Computed values

compound  space group  case  functional  computed minimum vertical band gap [eV]  measured
cubic Ba2YTaO6  Fm-3m  -  DFT (r2SCAN)  3.977  band gap = 4.6 eV (powder, diffuse reflectance)
rhombohedral In2AlGaS6  R3  -  DFT-PBEsol  1.141  -
trigonal LaLuO3  P3m1  under biaxial strain of +0.8% in the (0001) plane  DFT-PBE  4.372  unstrained LaLuO3 (perovskite, Pnma): optical gap = 5.6 eV
Cs4MgAs2Cl12  R-3m  -0.5% biaxial strain in the (10-10) plane  DFT-PBEsol  3.109  -
orthorhombic LiCaN  Pnma  (001) plane strained biaxially by +2%, remaining dimensions unchanged  HSE06@PBE  2.406  -
GaYAs2  P3m1  -  DFT (LDA)  0.300  -
tetragonal Ba3SnTi2O9  P4/mmm  pressurized to 16 GPa  DFT-PBE  2.097  -
B4 MgO  -  -  DFT-PBE  3.121  MgO (rocksalt, Fm-3m): band gap = 7.5 eV (approximate value)